First-principles data

compound & symmetry & case & method & remark & result & measured \\
\hline
spinel MgGa2O4 & Fd-3m & +3% biaxial strain in the (001) plane & PET-MAD-S 1.6+D3(BJ) (machine-learned potential) & - & E(ε) − E(0) 10.25 meV/atom; average of the two in-plane principal stresses (tension taken as positive) 5.205 GPa & - \\
cubic perovskite PbZrO$_{3}$ & - & - & HSE06@PBE & - & calculated E$_{g}$ 3.50 eV & - \\
AgCuCr$_{2}$O$_{4}$ & C2/m & under +4.5% shear between [100] and [010] & PBEsol & doubtful & τ 1.133 GPa & - \\
GeSi$_{6}$C$_{7}$ & R3m & uniaxial strain ∥ [11-20]: +1% & AM05 & - & m$_{e}$* 0.41 m_0 & - \\
tetragonal BaTiO$_{3}$ & P4mm & ε$_{biax}$ = +3% in the (100) plane, all other strains zero & rigid-ion Morse (force field) & doubtful & E(ε) − E(0) 23.25 meV/atom; average of the two in-plane principal stresses (tension taken as positive) 8.926 GPa & - \\
ordered Ga$_{0.5}$Al$_{0.5}$Sb & Cm & under +6.75% shear between [100] and [010] & HSE06@PBE & - & calculated E$_{g}$ 0.82 eV & - \\
GaSb-I & - & uniaxial strain ∥ [001]: +0.8% & PBE+D3 & - & E(ε) − E(0) 0.283 meV/atom; axial stress under uniaxial loading (tensile positive) 0.426 GPa & - \\
EuIrIn & Pnma & - & PBE+U & - & highest spin magnetic moment among all atomic sites 6.710 μ_B & - \\
PtRe$_2$RuSi$_2$ & Pmn2$_1$ & +1.6% biaxial strain in the (010) plane & PBEsol & - & average volume per atom 13.8 A^3/atom & - \\
HfGeO$_{4}$ & P-4m2 & - & SevenNet-l3i5+D3(BJ) (machine-learned potential) & - & average volume per atom 10.6 A^3/atom & HfGeO4 (I41/a): volume 10.34 Å³/atom (diffraction) \\
Zr$_{3}$MnO$_{8}$ & Fmm2 & - & r2SCAN & - & highest spin magnetic moment among all atomic sites 2.930 μ_B & - \\
Cu$_{3}$PS$_{2}$Se$_{2}$ & C2 & under +2.25% shear between [100] and [010] & PET-OMat-S (machine-learned potential) & - & min. optical phonon freq. at Γ (imag. as negative) 62.36 cm⁻¹ & - \\